DFT results

At the DFT (PBEsol) level, Rh<sub>2</sub>In<sub>3</sub> in P-3m1, #164 (uniaxial strain ε = -2.4% along [0001]) shows a softest optical mode frequency at q = 0 (negative if unstable) of 103.3 cm⁻¹.
At the DFT (r2SCAN) level, WTaRuNi in Pmmm, #47 (in the unit cell of WMoRuNi) shows a magnetization M of 0.00 μB per atom.
According to PET-OMat-S (machine-learned potential), CaMg<sub>2</sub>Sb<sub>2</sub> in P-3m1, #164 has an average volume per atom of 28.9 Å³/atom. In the lab, it shows a volume of 28.51 Å³/atom (diffraction).
At the DFT (r2SCAN) level, BaWO<sub>4</sub> in I4<sub>1</sub>/amd, #141 shows a formation energy of -2.83 eV per atom. Experiment gives BaWO4 (I41/a) a formation enthalpy of -1703 kJ/mol (298 K).
According to MACE-MPA-0 (machine-learned potential), BaPdNiGa in R3m, #160 (remark: without LO-TO splitting) has a maximum zone-center phonon frequency (no LO-TO splitting) of 184 cm⁻¹.
At the PET-MAD-S 1.6 (machine-learned potential) level, AgGa2Al5 in Fmmm (remark: without LO-TO splitting) shows a maximum zone-center phonon frequency (no LO-TO splitting) of 318 cm⁻¹.
At the PET-OMat-S (machine-learned potential) level, Ba2NiLi in R3m (remark: without LO-TO splitting) shows a maximum zone-center phonon frequency (no LO-TO splitting) of 321 cm⁻¹.
According to PET-OMAD-S (machine-learned potential), MoRh<sub>6</sub>Si in P4/mmm, #123 (remark: without LO-TO splitting) has a maximum zone-center phonon frequency (no LO-TO splitting) of 261 cm⁻¹.
According to DFT (PBEsol), Ga<sub>2</sub>TeSe in R-3m, #166 (+1.5% shear deformation between [11-20] and [1-100]) has an average DOS within approximately ±0.2 eV of the Fermi level of 0.399 states/eV per atom, an average Fermi velocity of 9.585 10⁵ m/s, a strain energy of 0.478 meV/atom and a shear stress of 0.430 GPa.
At the DFT (PBEsol) level, CsHS in P2<sub>1</sub>/m, #11 ((010) in-plane biaxial strain of +1%) shows a strain energy of 0.336 meV/atom and a mean in-plane normal stress in the tension-positive convention of 0.188 GPa.
At the hybrid DFT (HSE06) level, YHgO6I in P312 shows a theoretical direct gap E<sub>g</sub>,dir of 3.318 eV.
According to PBE0+SOC, InGa<sub>2</sub>P<sub>2</sub>As in Imm2, #44 has a theoretical direct gap E<sub>g</sub>,dir of 2.086 eV.